Ag2Nb4O11 (Cc): calculated and measured properties

Volume
- measured: 12.12 Å³/atom (diffraction)
- calculated, HSE06: 12.21 Å³/atom
- calculated, r²SCAN: 12.25 Å³/atom